Formula  Symmetry  Functional  Result  lab value
KAsF6(10-10) surface  No. 148  r2SCAN  surface energy 0.14 J/m²  -
Ga4GeSb2Se  No. 121  r2SCAN  bulk modulus 55 GPa  -
ScNi5  No. 216  r2SCAN  largest atomic moment 0.86 μB; magnetisation 0.36 T; size of the spin polarisation at Fermi level 79 %; lead of parallel spins over the best other order 16 meV per magnetic atom  -
V4O7  P-1  r2SCAN+U  bulk modulus 217 GPa  -
Ho4AlSe2(011) surface  No. 63  r2SCAN+rVV10  work function 2.84 eV  -
Ba2CaI6  P21/c  r2SCAN+rVV10  bulk modulus 19 GPa  -
HfTa3C2  P-3m1  r2SCAN  energy of formation -0.69 eV per atom  -
TiNiSi-type MnCoSi  -  r2SCAN  volume 12.0 Å³ per atom  volume 12.27 Å³/atom (diffraction)
LaIr2Ga3  Cmcm  r2SCAN  net moment 0.00 μB per atom  -
Th2NiZnGe2  No. 25  r2SCAN  shear modulus 64 GPa; Young's modulus 163 GPa  -
Ba2S3  No. 12  r2SCAN+rVV10  density 4.16 g/cm³; energy above competing phases 119 meV/atom; cohesive energy 4.62 eV/atom  Ba2S3 (I41md): density 4.13 g/cm³ (single crystal, X-ray density, X-ray diffraction)
CuAu-I ordered In0.5Ga0.5As  No. 115  r2SCAN+rVV10  density 5.50 g/cm³; energy above competing phases 23 meV/atom; cohesive energy 3.33 eV/atom  -